Relaxed structures from a DFT study of Se on O's site in Dy2O3 (Ia-3)

They can include metastable forms and reference structures, such as a clean host or a free molecule. Learned potentials proposed many of the starting structures, and made any amorphous part.

A periodic cell (Dy32O47Se, charge +2), relaxed in HSE06 with forces of up to 0.12 eV/Å left:
80
Lattice="0 0 -10.5989 0 10.5989 0 10.5989 0 0" pbc="T T T"
Dy 2.688 2.994 -10.57
Dy 5.32 5.285 -10.597
Dy 7.941 7.595 -10.587
Dy 2.658 8.275 -10.58
Dy 10.594 10.538 -10.563
Dy 5.283 10.587 -10.597
Dy 7.905 2.268 -10.548
Dy 0.006 5.345 -10.532
O 1.488 6.7 -9.554
O 9.118 9.187 -9.575
O 3.784 1.356 -9.538
O 6.805 3.914 -9.531
O 9.578 1.479 -9.234
O 1.033 3.773 -9.239
O 6.351 6.773 -9.221
O 4.243 9.097 -9.215
O 6.646 1.016 -9.118
O 3.95 4.246 -9.112
O 9.224 6.333 -9.062
O 1.363 9.566 -9.048
Dy 5.32 2.643 -8.322
Dy 10.595 7.925 -8.299
Dy 2.38 5.348 -7.999
Dy 8.21 10.526 -7.999
Dy 7.624 5.275 -7.935
Dy 2.997 10.573 -7.927
Dy 0.012 2.62 -7.588
Dy 5.298 7.927 -7.615
O 3.947 6.346 -6.76
O 6.641 9.511 -6.764
O 4.354 1.457 -6.713
O 6.32 3.771 -6.654
O 9.245 4.201 -6.725
O 1.058 6.833 -6.654
O 9.467 8.982 -6.699
O 1.413 1.05 -6.592
O 8.985 1.25 -6.465
O 1.635 4.006 -6.486
O 6.808 6.64 -6.355
O 3.794 9.215 -6.336
Dy 2.909 2.473 -5.488
Dy 7.872 2.889 -5.366
Dy 0.086 5.348 -5.368
Dy 10.481 10.373 -5.446
Dy 5.348 5.332 -5.261
Dy 2.678 7.618 -5.276
Dy 7.898 8.217 -5.269
Dy 5.286 10.542 -5.274
Se 0.244 2.402 -4.502
O 9.12 6.58 -4.252
O 6.755 1.33 -4.236
O 3.87 3.974 -4.236
O 1.473 9.298 -4.246
O 3.791 1.115 -3.855
O 4.263 6.804 -3.903
O 6.335 9.074 -3.901
O 9.65 3.627 -3.812
O 6.753 4.199 -3.805
O 1.379 6.344 -3.802
O 9.217 9.503 -3.816
Dy 5.302 2.641 -2.976
Dy 0 7.924 -2.969
Dy 2.993 5.301 -2.624
Dy 8.272 5.309 -2.599
Dy 2.368 10.529 -2.6
Dy 7.611 10.576 -2.633
Dy 5.307 7.928 -2.286
Dy 10.552 2.692 -1.876
O 6.685 6.321 -1.514
O 3.922 9.547 -1.516
O 9.2 1.003 -1.423
O 6.326 1.476 -1.367
O 4.265 3.797 -1.367
O 1.384 4.304 -1.415
O 9.547 6.795 -1.357
O 1.065 9.073 -1.358
O 1.523 1.346 -1.088
O 3.813 6.666 -1.015
O 6.786 9.212 -1.023
O 9.047 3.964 -0.946

A periodic cell (Dy32O47Se), relaxed in HSE06 with forces of up to 0.24 eV/Å left:
80
Lattice="0 0 -10.5989 0 10.5989 0 10.5989 0 0" pbc="T T T"
Dy 7.886 2.289 -10.551
Dy 2.639 3.001 -10.562
Dy 5.287 5.296 -10.584
Dy 7.918 7.614 -10.574
Dy 10.594 10.591 -10.571
Dy 10.579 5.375 -10.536
O 3.809 1.362 -9.578
O 1.494 6.693 -9.551
O 9.102 9.218 -9.566
O 6.771 3.922 -9.515
O 4.275 9.047 -9.269
O 9.537 1.504 -9.221
O 1.001 3.812 -9.222
O 6.345 6.755 -9.202
O 6.645 1.02 -9.12
O 3.918 4.243 -9.078
O 9.207 6.352 -9.053
O 1.377 9.522 -9.106
Dy 5.321 2.644 -8.308
Dy 10.597 7.921 -8.296
Dy 2.31 5.326 -7.957
Dy 3.04 10.545 -7.993
Dy 8.237 10.57 -7.975
Dy 7.626 5.259 -7.908
Dy 0.019 2.609 -7.583
Dy 5.296 7.911 -7.61
O 1.431 0.993 -6.924
O 4.386 1.39 -6.75
O 3.936 6.317 -6.781
O 6.651 9.509 -6.801
O 9.251 4.209 -6.719
O 9.463 9 -6.744
O 6.362 3.748 -6.629
O 1.025 6.794 -6.635
O 9.069 1.283 -6.399
O 1.578 3.95 -6.424
O 6.803 6.637 -6.344
O 3.799 9.185 -6.348
Dy 2.897 2.405 -5.527
Dy 0.018 10.38 -5.523
Dy 5.34 5.292 -5.276
Dy 2.663 7.572 -5.286
Dy 7.934 8.242 -5.295
Dy 5.311 10.537 -5.283
Dy 8 2.937 -5.229
Dy 0.042 5.207 -5.211
O 3.844 3.932 -4.277
O 9.127 6.666 -4.257
O 1.518 9.226 -4.263
O 6.795 1.335 -4.234
Se 0.763 1.891 -4.149
O 3.915 1.051 -3.864
O 4.265 6.776 -3.911
O 6.36 9.062 -3.912
O 9.249 9.536 -3.871
O 9.441 3.896 -3.755
O 6.654 4.242 -3.768
O 1.384 6.336 -3.77
Dy 5.297 2.627 -2.986
Dy 0.003 7.952 -2.994
Dy 2.303 0.019 -2.65
Dy 7.653 10.585 -2.658
Dy 2.988 5.265 -2.64
Dy 8.242 5.362 -2.627
Dy 5.28 7.945 -2.301
Dy 10.45 2.809 -1.946
O 6.62 6.371 -1.462
O 3.906 9.568 -1.528
O 9.172 1.049 -1.408
O 6.329 1.48 -1.376
O 4.243 3.779 -1.361
O 1.361 4.345 -1.393
O 1.044 9.129 -1.385
O 9.533 6.854 -1.349
O 6.796 9.227 -1.05
O 1.462 1.402 -1.017
O 3.78 6.655 -1.041
O 8.965 4.047 -0.89
Dy 2.637 8.286 -0.025
Dy 5.288 10.588 -0.032

A periodic cell (Dy32O47Se, charge -1, net moment 1 μB), relaxed in HSE06 with forces of up to 0.11 eV/Å left:
80
Lattice="0 0 -10.5989 0 10.5989 0 10.5989 0 0" pbc="T T T"
Dy 2.635 3.011 -10.584
Dy 7.925 7.625 -10.578
Dy 10.595 10.598 -10.562
Dy 7.864 2.297 -10.528
Dy 10.592 5.369 -10.528
O 3.787 1.38 -9.578
O 9.102 9.222 -9.559
O 6.753 3.937 -9.513
O 1.511 6.674 -9.537
O 4.27 9.058 -9.272
O 9.522 1.504 -9.218
O 1.002 3.795 -9.222
O 3.905 4.311 -9.204
O 6.354 6.77 -9.218
O 6.625 1.032 -9.099
O 9.217 6.36 -9.058
O 1.376 9.515 -9.106
Dy 5.239 2.724 -8.263
Dy 0.018 7.91 -8.284
Dy 3.041 10.55 -7.986
Dy 8.225 10.578 -7.972
Dy 2.355 5.255 -7.907
Dy 7.637 5.263 -7.913
Dy 0.009 2.616 -7.578
Dy 5.302 7.922 -7.619
O 1.425 0.996 -6.933
O 4.428 1.309 -6.765
O 3.921 6.395 -6.804
O 6.662 9.499 -6.792
O 9.249 4.225 -6.72
O 9.473 9.003 -6.734
O 6.452 3.732 -6.649
O 1.025 6.79 -6.623
O 9.073 1.282 -6.395
O 1.472 3.953 -6.391
O 6.785 6.624 -6.355
O 3.798 9.189 -6.341
Dy 2.954 2.463 -5.61
Dy 0.014 10.403 -5.508
Dy 5.261 5.211 -5.369
Dy 2.66 7.586 -5.288
Dy 7.926 8.229 -5.299
Dy 5.308 10.532 -5.276
Dy 8.004 2.938 -5.23
Dy 0.032 5.216 -5.209
O 1.513 9.237 -4.254
O 6.806 1.331 -4.228
O 3.822 3.918 -4.214
O 9.114 6.674 -4.243
Se 0.808 1.915 -4.145
O 3.932 1.044 -3.864
O 4.257 6.762 -3.933
O 6.374 9.055 -3.908
O 9.245 9.541 -3.866
O 9.437 3.896 -3.752
O 6.639 4.238 -3.796
O 1.374 6.351 -3.763
Dy 5.294 2.627 -2.99
Dy 10.597 7.958 -2.989
Dy 2.311 0.031 -2.655
Dy 7.648 10.586 -2.652
Dy 2.983 5.27 -2.648
Dy 8.225 5.361 -2.639
Dy 5.272 7.946 -2.321
Dy 10.433 2.8 -1.962
O 6.63 6.4 -1.485
O 3.906 9.572 -1.525
O 9.163 1.047 -1.4
O 6.327 1.485 -1.369
O 4.249 3.784 -1.377
O 1.348 4.342 -1.404
O 1.041 9.13 -1.38
O 9.537 6.849 -1.348
O 3.783 6.669 -1.06
O 1.451 1.399 -1.024
O 6.788 9.237 -1.043
O 8.956 4.048 -0.89
Dy 5.283 0.009 -0.015
Dy 5.298 5.304 -0.016
Dy 2.635 8.277 -0.019

A periodic cell (Dy32O47Se, charge -2), relaxed in HSE06 with forces of up to 0.16 eV/Å left:
80
Lattice="0 0 -10.5989 0 10.5989 0 10.5989 0 0" pbc="T T T"
Dy 2.653 3.028 -10.585
Dy 7.948 7.637 -10.581
Dy 0.015 0.006 -10.549
Dy 7.864 2.304 -10.506
Dy 0.024 5.373 -10.513
O 3.804 1.399 -9.587
O 9.125 9.224 -9.553
O 6.761 3.956 -9.515
O 1.533 6.68 -9.544
O 3.907 4.373 -9.283
O 4.286 9.077 -9.269
O 9.535 1.509 -9.212
O 1.014 3.79 -9.214
O 6.374 6.79 -9.23
O 6.648 1.014 -9.096
O 9.239 6.37 -9.057
O 1.396 9.521 -9.101
Dy 0.054 7.901 -8.275
Dy 5.188 2.798 -8.227
Dy 3.063 10.575 -7.984
Dy 8.242 10.581 -7.968
Dy 7.655 5.271 -7.914
Dy 2.426 5.186 -7.847
Dy 0.025 2.623 -7.566
Dy 5.319 7.937 -7.623
O 1.43 0.986 -6.932
O 4.467 1.289 -6.767
O 3.928 6.46 -6.81
O 6.685 9.502 -6.785
O 6.52 3.727 -6.659
O 9.263 4.241 -6.722
O 9.494 9.001 -6.726
O 1.04 6.796 -6.606
O 9.09 1.286 -6.388
O 6.794 6.627 -6.371
O 1.422 3.95 -6.348
O 3.808 9.211 -6.334
Dy 2.986 2.499 -5.644
Dy 0.028 10.416 -5.499
Dy 5.227 5.167 -5.429
Dy 2.676 7.603 -5.286
Dy 7.932 8.226 -5.301
Dy 5.323 10.541 -5.272
Dy 8.024 2.946 -5.226
Dy 0.035 5.237 -5.208
O 6.831 1.334 -4.226
O 3.827 3.912 -4.178
O 9.115 6.686 -4.229
O 1.524 9.246 -4.243
Se 0.846 1.913 -4.137
O 4.257 6.766 -3.938
O 6.395 9.059 -3.907
O 9.257 9.543 -3.859
O 3.965 1.03 -3.844
O 6.655 4.231 -3.803
O 1.381 6.365 -3.753
O 9.459 3.908 -3.746
Dy 5.308 2.633 -2.991
Dy 0.011 7.966 -2.979
Dy 2.331 0.037 -2.649
Dy 2.998 5.278 -2.65
Dy 8.231 5.361 -2.641
Dy 7.665 10.594 -2.648
Dy 5.282 7.955 -2.334
Dy 10.441 2.803 -1.959
O 6.653 6.426 -1.502
O 3.925 9.576 -1.518
O 9.174 1.05 -1.386
O 6.348 1.497 -1.365
O 4.272 3.79 -1.386
O 1.359 4.346 -1.405
O 1.055 9.135 -1.37
O 9.556 6.849 -1.343
O 3.806 6.683 -1.071
O 1.462 1.403 -1.017
O 6.806 9.247 -1.043
O 8.964 4.053 -0.885
Dy 5.303 0.028 -0.005
Dy 5.327 5.315 -0.037
Dy 2.657 8.278 -0.01

A periodic cell (Dy32O47Se, charge +1, net moment 1 μB), relaxed in HSE06 with forces of up to 0.17 eV/Å left:
80
Lattice="0 0 -10.5989 0 10.5989 0 10.5989 0 0" pbc="T T T"
Dy 2.67 3.006 -10.562
Dy 5.302 5.294 -10.594
Dy 7.925 7.612 -10.582
Dy 10.585 10.56 -10.56
Dy 7.874 2.276 -10.55
Dy 10.595 5.381 -10.531
O 3.804 1.363 -9.569
O 9.102 9.206 -9.561
O 6.777 3.917 -9.521
O 1.496 6.699 -9.545
O 4.264 9.06 -9.265
O 9.543 1.495 -9.232
O 1.014 3.802 -9.235
O 6.351 6.759 -9.216
O 6.637 1.014 -9.124
O 3.931 4.249 -9.09
O 9.215 6.352 -9.056
O 1.371 9.529 -9.093
Dy 5.32 2.645 -8.31
Dy 10.597 7.923 -8.289
Dy 2.336 5.336 -7.969
Dy 3.021 10.555 -7.98
Dy 8.219 10.557 -7.983
Dy 7.63 5.262 -7.922
Dy 0.016 2.613 -7.6
Dy 5.295 7.916 -7.62
O 1.425 1.006 -6.847
O 3.939 6.329 -6.769
O 6.642 9.512 -6.783
O 4.367 1.417 -6.736
O 9.252 4.204 -6.719
O 9.464 9.003 -6.724
O 6.356 3.752 -6.637
O 1.036 6.806 -6.635
O 9.048 1.274 -6.422
O 1.586 3.966 -6.445
O 6.804 6.638 -6.357
O 3.796 9.195 -6.355
Dy 2.883 2.425 -5.521
Dy 10.574 10.389 -5.505
Dy 7.958 2.91 -5.287
Dy 0.064 5.263 -5.276
Dy 5.348 5.306 -5.273
Dy 2.672 7.599 -5.282
Dy 7.917 8.23 -5.285
Dy 5.288 10.536 -5.282
O 3.852 3.945 -4.277
O 9.12 6.619 -4.254
O 1.503 9.284 -4.26
O 6.766 1.332 -4.243
Se 0.543 2.109 -4.232
O 3.829 1.088 -3.875
O 4.266 6.785 -3.912
O 6.347 9.069 -3.912
O 9.239 9.526 -3.864
O 9.548 3.777 -3.771
O 6.706 4.217 -3.784
O 1.383 6.354 -3.784
Dy 5.291 2.632 -2.992
Dy 10.595 7.948 -2.989
Dy 7.637 10.583 -2.657
Dy 2.309 0.007 -2.624
Dy 2.988 5.279 -2.64
Dy 8.26 5.33 -2.611
Dy 5.288 7.94 -2.301
Dy 10.495 2.76 -1.845
O 6.654 6.348 -1.495
O 3.893 9.573 -1.545
O 9.172 1.023 -1.403
O 6.32 1.476 -1.384
O 4.254 3.79 -1.372
O 1.378 4.342 -1.39
O 9.538 6.835 -1.357
O 1.046 9.113 -1.381
O 1.481 1.383 -1.028
O 3.796 6.661 -1.04
O 6.787 9.222 -1.049
O 8.991 4.023 -0.895
Dy 2.642 8.28 -0.016
Dy 5.279 10.587 -0.029

A periodic cell (Dy32O47Se, charge +6), relaxed in DD-RSH-CAM with forces of up to 0.12 eV/Å left:
80
Lattice="0 0 -10.5989 0 10.5989 0 10.5989 0 0" pbc="T T T"
Dy 5.24 0.002 -10.575
Dy 7.944 2.31 -10.557
Dy 5.29 5.31 -10.594
Dy 2.672 8.231 -10.576
Dy 0.05 0.038 -10.526
O 9.089 9.22 -9.671
O 3.787 1.417 -9.605
O 6.79 3.922 -9.592
O 1.464 6.673 -9.569
O 1.053 3.798 -9.227
O 9.174 6.246 -9.183
O 6.311 6.788 -9.219
O 4.19 9.133 -9.209
O 6.649 1.036 -9.149
O 9.516 1.48 -9.084
O 3.903 4.277 -9.117
O 1.227 9.661 -8.688
Dy 5.319 2.696 -8.354
Dy 10.486 7.813 -8.442
Dy 8.21 10.479 -8.081
Dy 3.099 0.093 -8.018
Dy 7.575 5.309 -8.004
Dy 2.352 5.355 -7.988
Dy 5.264 7.928 -7.653
Dy 0.11 2.723 -7.618
O 9.256 4.253 -6.815
O 3.915 6.375 -6.768
O 9.383 8.963 -6.824
O 6.576 9.576 -6.789
O 1.496 1.155 -6.672
O 4.389 1.514 -6.676
O 6.316 3.84 -6.703
O 1.013 7.098 -6.616
O 6.779 6.674 -6.363
O 1.546 4.043 -6.344
O 3.679 9.293 -6.298
Dy 0.674 9.797 -6.216
O 9.376 1.073 -6.058
Dy 2.886 2.455 -5.453
Dy 7.931 3.273 -5.377
Dy 7.854 8.258 -5.366
Dy 5.295 5.336 -5.302
Dy 0.03 5.421 -5.327
Dy 5.185 10.482 -5.309
Dy 2.746 7.554 -5.232
Se 9.371 0.879 -4.396
O 7.747 1.282 -4.202
O 3.837 3.984 -4.218
O 9.124 6.803 -4.223
O 1.499 9.309 -4.25
O 9.288 9.844 -4.078
O 9.648 3.824 -3.99
O 4.307 6.791 -3.9
O 6.4 9.211 -3.854
O 3.892 1.144 -3.833
O 6.705 4.197 -3.837
O 1.382 6.405 -3.775
Dy 5.239 2.754 -2.887
Dy 0.075 7.936 -2.947
Dy 8.302 5.353 -2.654
Dy 2.973 5.327 -2.624
Dy 2.413 10.515 -2.574
Dy 5.298 7.906 -2.285
Dy 7.546 10.445 -2.31
Dy 10.505 2.759 -2.221
O 9.252 0.978 -1.462
O 1.353 4.257 -1.517
O 6.673 6.309 -1.523
O 3.925 9.525 -1.493
O 6.35 1.427 -1.442
O 4.241 3.821 -1.371
O 9.572 6.802 -1.397
O 1.073 9.12 -1.285
O 1.483 1.403 -1.233
O 9.099 3.906 -1.072
O 3.791 6.685 -1.029
O 6.689 9.139 -0.895
Dy 2.631 3.012 -0.027
Dy 0.005 5.286 -0.029
Dy 7.92 7.528 -0.013

A periodic cell (Dy32O47Se, charge +5, net moment 1 μB), relaxed in DD-RSH-CAM with forces of up to 0.30 eV/Å left:
80
Lattice="0 0 -10.5989 0 10.5989 0 10.5989 0 0" pbc="T T T"
Dy 5.35 0.007 -10.578
Dy 0.018 5.301 -10.593
Dy 5.314 5.312 -10.588
Dy 0.022 0.031 -10.544
Dy 7.948 2.318 -10.533
Dy 2.69 8.262 -10.536
O 3.865 1.437 -9.644
O 6.816 3.945 -9.551
O 9.093 9.233 -9.58
O 1.479 6.685 -9.537
O 1.068 3.806 -9.201
O 6.328 6.817 -9.2
O 4.26 9.158 -9.199
O 6.694 1.048 -9.085
O 9.543 1.478 -9.078
O 3.919 4.29 -9.094
O 9.184 6.272 -9.146
O 1.327 9.612 -8.804
Dy 10.491 7.828 -8.422
Dy 5.349 2.716 -8.328
Dy 3.147 0.135 -8.079
Dy 2.359 5.359 -7.959
Dy 8.261 10.516 -7.998
Dy 7.604 5.296 -7.946
Dy 0.079 2.737 -7.61
Dy 5.282 7.939 -7.628
O 9.223 4.197 -6.756
O 6.595 9.572 -6.786
O 1.435 1.128 -6.691
O 4.338 1.537 -6.709
O 6.341 3.83 -6.653
O 3.946 6.366 -6.737
O 9.542 9.071 -6.729
O 1.054 7.082 -6.604
O 1.518 4.042 -6.332
O 6.817 6.699 -6.35
O 3.511 9.31 -6.308
Dy 1.005 9.635 -6.264
O 9.154 1.205 -5.948
Dy 2.856 2.455 -5.458
Dy 7.893 8.286 -5.36
Dy 5.356 5.331 -5.27
Dy 10.593 5.382 -5.308
Dy 5.257 10.594 -5.267
Dy 7.856 3.096 -5.229
Dy 2.804 7.484 -5.165
Se 9.926 0.728 -4.547
O 6.73 1.399 -4.254
O 3.843 3.986 -4.247
O 9.135 6.809 -4.199
O 1.505 9.244 -4.18
O 9.232 9.913 -4.009
O 3.748 1.137 -3.85
O 9.643 3.795 -3.943
O 6.392 9.14 -3.905
O 6.709 4.272 -3.771
O 1.388 6.359 -3.756
O 4.348 6.766 -3.849
Dy 5.263 2.694 -2.963
Dy 0.087 7.904 -2.919
Dy 7.491 0.082 -2.551
Dy 3.017 5.307 -2.588
Dy 8.303 5.363 -2.621
Dy 2.423 10.503 -2.536
Dy 5.348 7.941 -2.27
Dy 10.504 2.767 -2.184
O 9.23 1.022 -1.461
O 1.364 4.268 -1.483
O 6.7 6.349 -1.479
O 3.964 9.548 -1.462
O 6.341 1.528 -1.352
O 4.253 3.835 -1.358
O 9.584 6.809 -1.35
O 1.074 9.106 -1.264
O 1.476 1.397 -1.2
O 9.111 3.927 -1.032
O 3.816 6.705 -1.001
O 6.81 9.242 -1.029
Dy 2.666 3.021 -0.021
Dy 7.924 7.596 -0.005

A periodic cell (Dy32O47Se, charge +4), relaxed in DD-RSH-CAM:
80
Lattice="0 0 -10.5989 0 10.5989 0 10.5989 0 0" pbc="T T T"
Dy 5.365 0.009 -10.589
Dy 5.31 5.317 -10.586
Dy 0.012 0.028 -10.534
Dy 7.947 2.316 -10.527
Dy 2.687 8.263 -10.54
O 3.866 1.431 -9.651
O 9.092 9.237 -9.562
O 6.81 3.952 -9.546
O 1.486 6.679 -9.544
O 1.063 3.809 -9.204
O 6.336 6.82 -9.199
O 4.273 9.142 -9.216
O 6.692 1.047 -9.08
O 9.544 1.487 -9.079
O 3.915 4.283 -9.093
O 9.195 6.28 -9.14
O 1.329 9.615 -8.821
Dy 10.516 7.845 -8.405
Dy 5.352 2.714 -8.324
Dy 3.148 0.113 -8.079
Dy 2.354 5.356 -7.959
Dy 8.271 10.54 -7.964
Dy 7.611 5.293 -7.939
Dy 0.068 2.727 -7.601
Dy 5.285 7.937 -7.623
O 1.491 1.154 -6.777
O 6.596 9.573 -6.783
O 4.343 1.538 -6.711
O 9.226 4.205 -6.749
O 3.959 6.349 -6.749
O 9.534 9.052 -6.731
O 6.361 3.815 -6.644
O 1.051 7.057 -6.606
O 1.514 4.04 -6.328
O 6.821 6.701 -6.346
O 3.54 9.305 -6.312
Dy 0.942 9.735 -6.178
O 9.144 1.199 -6.022
Dy 2.851 2.451 -5.465
Dy 5.371 5.322 -5.266
Dy 10.59 5.389 -5.298
Dy 7.903 8.302 -5.342
Dy 5.25 10.592 -5.269
Dy 7.896 3.056 -5.214
Dy 2.792 7.483 -5.188
Se 9.91 0.725 -4.531
O 6.69 1.398 -4.253
O 3.841 3.986 -4.253
O 9.124 6.806 -4.202
O 1.579 9.194 -4.163
O 9.252 9.819 -3.96
O 3.728 1.139 -3.855
O 9.628 3.867 -3.921
O 4.347 6.764 -3.856
O 6.374 9.145 -3.907
O 6.709 4.259 -3.761
O 1.382 6.362 -3.756
Dy 5.259 2.69 -2.965
Dy 0.067 7.935 -2.939
Dy 7.531 0.093 -2.588
Dy 3.006 5.305 -2.597
Dy 8.303 5.369 -2.626
Dy 2.41 10.506 -2.54
Dy 5.35 7.946 -2.275
Dy 10.47 2.741 -2.208
O 1.351 4.253 -1.496
O 6.693 6.355 -1.473
O 3.961 9.553 -1.466
O 9.215 1.029 -1.396
O 6.345 1.534 -1.356
O 4.246 3.838 -1.357
O 9.585 6.817 -1.354
O 1.068 9.107 -1.266
O 1.462 1.398 -1.199
O 9.103 3.927 -1.033
O 3.809 6.705 -1.009
O 6.825 9.251 -1.049
Dy 2.656 3.017 -0.028
Dy 0.014 5.301 -0.004
Dy 7.933 7.607 -0.004

A periodic cell (Dy32O47Se, charge +3, net moment 1 μB), relaxed in DD-RSH-CAM with forces of up to 0.14 eV/Å left:
80
Lattice="0 0 -10.5989 0 10.5989 0 10.5989 0 0" pbc="T T T"
Dy 5.365 0.021 -10.592
Dy 5.313 5.324 -10.584
Dy 10.596 0.031 -10.539
Dy 7.954 2.323 -10.539
Dy 2.691 8.27 -10.533
O 3.862 1.432 -9.637
O 1.482 6.678 -9.552
O 9.097 9.239 -9.562
O 6.814 3.966 -9.544
O 1.07 3.814 -9.209
O 9.195 6.285 -9.153
O 6.337 6.837 -9.199
O 4.28 9.15 -9.211
O 6.692 1.059 -9.08
O 9.566 1.511 -9.142
O 3.921 4.286 -9.096
O 1.33 9.612 -8.828
Dy 10.515 7.85 -8.408
Dy 5.353 2.721 -8.318
Dy 3.138 0.111 -8.062
Dy 2.349 5.349 -7.963
Dy 7.612 5.316 -7.931
Dy 8.288 10.59 -7.94
Dy 0.036 2.713 -7.577
Dy 5.303 7.96 -7.604
O 1.502 1.15 -6.772
O 9.232 4.276 -6.763
O 3.972 6.349 -6.762
O 6.617 9.593 -6.764
O 4.337 1.549 -6.706
O 6.37 3.826 -6.65
O 9.511 9.024 -6.727
O 1.056 7.041 -6.62
O 9.154 1.392 -6.293
O 1.518 4.034 -6.337
O 6.828 6.722 -6.324
O 3.581 9.295 -6.322
Dy 0.875 9.774 -6.147
Dy 2.832 2.449 -5.458
Dy 5.383 5.319 -5.264
Dy 10.59 5.382 -5.299
Dy 7.927 8.314 -5.294
Dy 5.247 10.597 -5.268
Dy 7.931 3.021 -5.244
Dy 2.79 7.484 -5.203
Se 9.782 0.601 -4.5
O 6.653 1.41 -4.256
O 3.841 3.989 -4.257
O 9.127 6.767 -4.203
O 1.598 9.174 -4.179
O 9.625 3.85 -3.93
O 4.351 6.767 -3.861
O 6.362 9.157 -3.901
O 3.713 1.141 -3.848
O 6.708 4.253 -3.763
O 1.404 6.341 -3.777
O 9.316 9.626 -3.666
Dy 5.259 2.692 -2.971
Dy 0.081 7.908 -2.908
Dy 7.539 0.1 -2.598
Dy 3.007 5.305 -2.604
Dy 8.305 5.346 -2.633
Dy 2.386 10.501 -2.554
Dy 5.341 7.956 -2.275
Dy 10.474 2.705 -2.236
O 1.353 4.241 -1.511
O 6.691 6.362 -1.48
O 3.954 9.565 -1.466
O 9.203 1.044 -1.389
O 6.337 1.545 -1.353
O 4.248 3.844 -1.353
O 9.579 6.798 -1.345
O 1.083 9.096 -1.255
O 1.468 1.39 -1.188
O 9.106 3.917 -1.051
O 3.809 6.71 -1.009
O 6.815 9.255 -1.047
Dy 2.649 3.015 -0.026
Dy 0.01 5.276 -0.008
Dy 7.937 7.617 -0.008

A periodic cell (Dy32O47Se, charge +2), relaxed in DD-RSH-CAM:
80
Lattice="0 0 -10.5989 0 10.5989 0 10.5989 0 0" pbc="T T T"
Dy 2.691 2.993 -10.567
Dy 5.32 5.285 -10.597
Dy 7.94 7.597 -10.584
Dy 2.66 8.272 -10.578
Dy 10.594 10.536 -10.56
Dy 5.286 10.583 -10.596
Dy 7.902 2.269 -10.55
Dy 0.006 5.347 -10.533
O 1.486 6.7 -9.553
O 9.12 9.186 -9.572
O 3.789 1.355 -9.539
O 6.802 3.912 -9.53
O 9.574 1.478 -9.234
O 1.035 3.779 -9.239
O 6.352 6.77 -9.22
O 4.244 9.096 -9.215
O 6.647 1.018 -9.121
O 3.951 4.245 -9.115
O 9.223 6.333 -9.063
O 1.365 9.561 -9.051
Dy 5.317 2.642 -8.322
Dy 10.594 7.926 -8.299
Dy 2.382 5.35 -8.002
Dy 8.21 10.524 -8.002
Dy 7.622 5.277 -7.934
Dy 2.998 10.573 -7.93
Dy 0.013 2.62 -7.587
Dy 5.299 7.927 -7.614
O 3.948 6.348 -6.759
O 6.642 9.51 -6.763
O 4.348 1.459 -6.712
O 6.322 3.771 -6.656
O 9.242 4.2 -6.72
O 1.061 6.83 -6.657
O 9.47 8.991 -6.698
O 1.414 1.049 -6.603
O 8.982 1.252 -6.473
O 1.635 4.008 -6.492
O 6.806 6.641 -6.354
O 3.797 9.214 -6.34
Dy 2.899 2.469 -5.484
Dy 7.869 2.89 -5.366
Dy 0.087 5.349 -5.371
Dy 10.482 10.386 -5.445
Dy 5.347 5.331 -5.264
Dy 2.68 7.617 -5.278
Dy 7.899 8.219 -5.272
Dy 5.286 10.543 -5.278
Se 0.232 2.414 -4.479
O 6.752 1.332 -4.237
O 3.875 3.97 -4.238
O 9.121 6.58 -4.249
O 1.472 9.298 -4.245
O 3.793 1.114 -3.854
O 4.263 6.802 -3.902
O 6.335 9.077 -3.901
O 9.654 3.624 -3.81
O 6.755 4.198 -3.808
O 1.381 6.347 -3.806
O 9.216 9.5 -3.82
Dy 5.303 2.642 -2.974
Dy -0.001 7.924 -2.968
Dy 2.993 5.298 -2.627
Dy 8.267 5.314 -2.596
Dy 2.37 10.527 -2.597
Dy 7.612 10.576 -2.634
Dy 5.307 7.928 -2.286
Dy 10.555 2.688 -1.863
O 6.686 6.325 -1.51
O 3.922 9.544 -1.513
O 9.199 1.004 -1.418
O 6.327 1.472 -1.369
O 4.263 3.799 -1.368
O 1.385 4.301 -1.41
O 9.544 6.794 -1.358
O 1.068 9.074 -1.359
O 1.521 1.345 -1.084
O 9.049 3.964 -0.951
O 3.815 6.665 -1.019
O 6.786 9.211 -1.026
